compound; symmetry; theory; atomic volume [Å3/atom]; observed
LuOI; C2/m, #12; r2SCAN+D4; 24.9; LuOI (P4/nmm): volume = 22.80 Å³/atom (293 K, diffraction)
ZnSe8; C2, #5; r2SCAN+rVV10; 24.1; -
Cs3PtGe4; Pmmn, #59; r2SCAN+rVV10; 34.6; -
NaBeF3; C2/c, #15; r2SCAN+rVV10; 11.5; -
Ac2Zr3O9; Pmma, #51; DFT-r2SCAN; 15.1; -
ZnGa2Se4; P-42m, #111; r2SCAN+rVV10; 23.6; -
Mg3Ti5C2O4; R-3m, #166; DFT-r2SCAN; 10.9; -
RbAuBr3; C2/m, #12; r2SCAN+rVV10; 32.4; volume = 33.93 Å³/atom (diffraction)
Al2TeO6; P42/mnm, #136; r2SCAN+rVV10; 9.6; -
BeCN2; R3m; DFT-r2SCAN; 8.7; -
Al2C; Fm-3m, #225; DFT-r2SCAN; 12.8; -
Pb4OSe3; Pmmn; DFT-r2SCAN; 28.1; -
PdPtS2; Pmmm, #47; DFT-r2SCAN; 18.8; -
ThGeSe; I4/mmm, #139; rev-vdW-DF2; 24.0; -
antifluorite K2O; Fm-3m, #225; r2SCAN+rVV10; 21.1; volume = 22.22 Å³/atom (diffraction)
cotunnite-type BaH2; -; r2SCAN+rVV10; 18.1; volume = 18.54 Å³/atom (diffraction)